First-principles data

formula	space group	case	method	formation energy [eV per atom]	expt.
monoclinic Cu3HgMnO6Sb	C2	-	r²SCAN+U	-1.11	-
monoclinic Ag3O12V4	C2	-	r²SCAN	-1.90	-
cubic AcNiO3	Pm-3m	treated as non-magnetic	r²SCAN	-2.45	-
orthorhombic Au3Cs4CuGe4S16	Cmmm	-	r²SCAN	-0.65	-
tetragonal Al2B2Fe	P4/mbm	-	r²SCAN	-0.14	-
monoclinic BS3SeV	C2/m	-	r²SCAN+rVV10	-0.69	-
trigonal GeRh2Sn6	P-3m1	-	r²SCAN	-0.21	-
trigonal Bi4Te5	P-3m1	-	r²SCAN+rVV10	-0.25	formation enthalpy = -149.2 kJ/mol, or -0.1718 eV/atom (powder, 298 K, EMF of concentration cells)